DFT results

monoclinic PbCdSn2Se2S2 (C2/m) was studied in LDA, where its volume equals 24.3 Å³ per atom.
Within optPBE-vdW, tetragonal CrPO5 (P4/n) is found to have a volume of 11.7 Å³ per atom.
Experimentally, NiMn (Pm-3m) has a volume of 13.23 Å³/atom (diffraction). Within PET-OMat-S (machine-learned potential), B2 NiMn (Pm-3m) is found to have a volume of 12.4 Å³ per atom.
In the lab, ZnTe (F-43m) shows a volume of 28.22 Å³/atom (diffraction). Within r2SCAN+D3(BJ), rhombohedral ZnTe (zinc telluride) (R-3m) is found to have a volume of 27.9 Å³ per atom.
Within r2SCAN, Ti4Au4AlIn3 (Imm2) is found to have a volume of 17.9 Å³ per atom.
monoclinic Nb2Te3 (C2/m) was studied in MACE-MPA-0 (machine-learned potential), where its volume equals 24.5 Å³ per atom.
tetragonal PtPd2Al (I4/mcm) was studied in EAM (force field) (remark: doubtful), where its volume equals 14.9 Å³ per atom.
tetragonal SrRh2As2 (I4/mmm) was studied in r2SCAN, where its volume equals 19.9 Å³ per atom.
orthorhombic Ca3Nb3Ir6Al2Zn (F222) was studied in MACE-MPA-0 (machine-learned potential), where its volume equals 19.5 Å³ per atom.
Within MACE-MPA-0 (machine-learned potential), orthorhombic Ti3Ir2NiGa2Si (Amm2) is found to have a volume of 14.4 Å³ per atom.
Within r2SCAN, orthorhombic CaCu2In (Pmma) is found to have a volume of 19.1 Å³ per atom.
Experimentally, VOF3 (P21/c) has a volume of 13.02 Å³/atom (183 K, diffraction). VOF3 (Cmc21) was studied in HSE06+D3, where its volume equals 13.8 Å³ per atom.
Within r2SCAN, orthorhombic CrC (chromium monocarbide) (Cmcm) is found to have a volume of 8.1 Å³ per atom.
Within PET-MAD-S 1.6 (machine-learned potential), monoclinic FrRbCu2Te2 (Cm) is found to have a volume of 34.8 Å³ per atom.
orthorhombic V3Fe4Ga (Pmmm) was studied in PBEsol, where its volume equals 11.4 Å³ per atom.
tetragonal Mg4Sc5Rh (P4/mmm) was studied in PBEsol, where its volume equals 21.5 Å³ per atom.